DFT results

LDA run on tetragonal MgLaNO [P4/mmm, tetragonal] (remark: doubtful: it includes the strain energy of another functional's geometry) finished: formation energy = -1.96 eV/atom
HSE03 run on orthorhombic HfMoB2 [Amm2, orthorhombic], fixed TaMoB2 cell finished: calculated band gap E_g = 0.00 eV
PBEsol run on cubic Pd7Zn [Fm-3m, cubic], fixed Au7Zn cell finished: density of electronic states g(E) within roughly 0.2 eV on either side of the Fermi level = 1.771 states/eV per atom
r²SCAN+D3(BJ) run on monoclinic YSc3S6 [Cm, monoclinic] finished: mean separation ⟨d⟩ between scandium and its 6 closest neighbors = 2.618 Å, mean separation ⟨d⟩ between yttrium and its 6 closest neighbors = 2.716 Å
r²SCAN+D3(BJ)-ATM run on A15 Nb3Sn [Pm-3n], +0.8% uniaxial strain along [001] finished: volume = 18.5 Å3/atom [lab value: unstrained Nb3Sn (Pm-3n): volume = 18.49 Å³/atom (diffraction)]
vdW-DF-cx run on Mg4ZnCd3In4 [P-43m] (remark: doubtful: it includes the strain energy of another functional's geometry) finished: formation energy = 0.02 eV/atom
r2SCAN run on monoclinic Sn2Ge3C [Cm, monoclinic] finished: cell length a = 13.09 Å, cell parameter along the b axis = 3.952 Å, c-axis lattice parameter = 5.641 Å, calculated density = 5.865 g/cm3, average nearest-neighbor distance ⟨d_NN⟩ = 2.235 Å, β angle of the conventional unit cell = 114.9 degrees
HSE06 run on orthorhombic MgCd3Se2Te2 [Amm2, orthorhombic] finished: volume = 31.5 Å3/atom
r2SCAN run on tetragonal BaCuSn3 [I4mm, tetragonal], -1% isotropic strain within the (100) plane finished: lowest zone-center optical phonon frequency (negative if imaginary) = 67.10 cm^-1
PBEsol run on AgIO3 [R3m] (remark: doubtful: two programs disagree under PBEsol) finished: formation energy = -0.24 eV/atom [lab value: AgIO3 (Pca21): formation enthalpy = -171.1 kJ/mol, or -0.3547 eV/atom (298 K)]
MACE-MPA-0 (machine-learned potential) run on trigonal In3Al3N2As4 [P3m1, trigonal] finished: volume = 21.7 Å3/atom
SCAN run on rhombohedral ordered SnSe0.5S1.5 [R-3m, rhombohedral] (remark: doubtful: it includes the strain energy of another functional's geometry) finished: formation energy = -0.44 eV/atom
TASK run on trigonal InGa2Al3As6 [P3m1, trigonal], +3% isotropic strain within the (0001) plane finished: calculated lowest direct bandgap = 1.166 eV
PET-MAD-S 1.6 (machine-learned potential) run on antiferrodistortive SrTiO3, uniaxial [100] strain of +2% finished: volume = 12.0 Å3/atom [lab value: unstrained SrTiO3 (I4/mcm): volume = 11.84 Å³/atom (diffraction)]
PET-MAD-S 1.6 (machine-learned potential) run on rhombohedral Sc2GaAl2N5 [R-3m, rhombohedral] finished: formation energy = -1.47 eV/atom
AM05 run on tetragonal Pt2AgGa [P4/mmm, tetragonal] (remark: doubtful: it includes the strain energy of another functional's geometry) finished: formation energy = -0.37 eV/atom
MACE-MPA-0 (machine-learned potential) run on tetragonal SrGaP [P4/nmm, tetragonal], fixed SrSnP cell finished: lowest zone-center optical phonon frequency (negative if imaginary) = -41.35 cm^-1
r2SCAN run on cubic MgScAu2 [Fm-3m, cubic] finished: volume = 18.4 Å3/atom
r2SCAN run on Ga6PN3Sb2 [Cm] finished: mean separation ⟨d⟩ between phosphorus and its 4 closest neighbors = 2.315 Å, mean separation ⟨d⟩ between nitrogen and its 4 closest neighbors = 2.071 Å
PBEsol run on tetragonal Hf2Ge [I4/mcm, tetragonal], under uniaxial strain of +4.5% in the [100] direction, other dimensions fixed finished: λ_ep = 0.302, mean free path l_e of conduction electrons at 300 K = 8.164 nm
PBEsol run on orthorhombic LaTlOSe2 [Aem2, orthorhombic] finished: calculated density = 7.460 g/cm3, average nearest-neighbor distance ⟨d_NN⟩ = 2.521 Å, cell length a = 13.36 Å, cell parameter along the b axis = 5.872 Å, c-axis lattice parameter = 5.872 Å, ⟨d⟩ from the Tl site to its 6 NNs = 2.839 Å
HSE06+D3(BJ) run on triclinic N4I3BrCl4 [P-1, triclinic] (remark: doubtful) finished: orientationally averaged effective hole mass (harmonic average) = 1.181 m0
PBEsol run on orthorhombic ordered Mg0.75Hg0.25O [Imm2, orthorhombic] finished: lowest zone-center optical phonon frequency (negative if imaginary) = 55.74 cm^-1
r2SCAN run on orthorhombic GaAlB2Sb4 [Pmm2, orthorhombic], +2% isotropic strain within the (001) plane finished: E(ε) − E(0) = 7.386 meV per atom, avg. in-plane stress (+ = tension) = 2.461 GPa
r2SCAN run on tetragonal LuZr2NbO8 [I-4, tetragonal] finished: formation energy = -3.55 eV/atom
PET-OMat-S (machine-learned potential) run on tetragonal Cs4GaBr5 [I4, tetragonal] finished: volume = 47.3 Å3/atom
PBEsol run on orthorhombic BaMg2SeS2 [Immm, orthorhombic] finished: bulk modulus B_0 = 54 GPa
PBEsol run on hexagonal ScAuGe [P6_3mc, hexagonal] finished: cell length a = 4.310 Å, c-axis lattice parameter = 6.787 Å, calculated density = 9.568 g/cm3, average nearest-neighbor distance ⟨d_NN⟩ = 2.659 Å, shortest Ge–neighbor distance in the first coordination shell = 2.576 Å, maximum first-shell bond length around germanium = 3.196 Å [lab value: a = 4.308 Å (Guinier powder X-ray diffraction)]
r2SCAN run on hexagonal Ru2Ag [P-6m2, hexagonal] (remark: without LO-TO splitting) finished: highest phonon wavenumber at q = 0 (without LO–TO splitting) = 286 cm^-1
optB88-vdW run on trigonal Ru3Rh2Ag [P3m1, trigonal] finished: density of electronic states g(E) within roughly 0.2 eV on either side of the Fermi level = 1.161 states/eV per atom
OFR2 run on monoclinic In3AlP2Sb2 [Cm, monoclinic] finished: calculated lowest direct bandgap = 0.356 eV
PBEsol run on Ti4GaSn [P-6m2], -4.5% biaxial strain in the (11-20) plane finished: volume = 15.7 Å3/atom